Ca3CdF8 (Pm-3m) by r2SCAN meta-GGA → volume per atom 13.3 A^3/atom
HfPdAu4 (C2/m) by r2SCAN meta-GGA → volume per atom 17.3 A^3/atom
Cs2Ba2US6 (C2/m) by r2SCAN+rVV10 → volume per atom 35.9 A^3/atom
Nb4CoAs (P4/mcc) by r2SCAN meta-GGA → volume per atom 16.3 A^3/atom
Cs3CdBr5 (I4/mcm) by r2SCAN+rVV10 → volume per atom 39.0 A^3/atom; vs measured: volume 40.29 Å³/atom (diffraction)
Hg3ZrSe2Cl6 (P-3m1) by r2SCAN+rVV10 → volume per atom 28.5 A^3/atom; vs measured: Hg3ZrSe2Cl6 (P21/c): volume 27.17 Å³/atom (diffraction)
FeAs2 (Pnnm) by r2SCAN meta-GGA → volume per atom 15.0 A^3/atom; vs measured: volume 15.19 Å³/atom (diffraction)
BaEuMgBi2 (Cmc21) by r2SCAN+rVV10 → volume per atom 35.7 A^3/atom
Ti2NiAl (I4/mmm) by r2SCAN meta-GGA → volume per atom 14.6 A^3/atom
PtAg2Zn3 (Cmmm) by r2SCAN meta-GGA → volume per atom 15.1 A^3/atom
POCl2F (P21/c) by r2SCAN+rVV10 → volume per atom 20.6 A^3/atom
RbSnSeS2 (P-1) by r2SCAN+rVV10 → volume per atom 29.1 A^3/atom
Cs3Cd(NO3)I4 (Pnma) by r2SCAN+rVV10 → volume per atom 34.7 A^3/atom
Tl2BaBe2F8 (R-3m) by r2SCAN+rVV10 → volume per atom 14.8 A^3/atom
Ca3PI3 (I4132) by r2SCAN+rVV10 → volume per atom 32.9 A^3/atom; vs measured: volume 33.35 Å³/atom (diffraction)
Pd4Pt4Te (I4/mmm) by r2SCAN meta-GGA → volume per atom 15.7 A^3/atom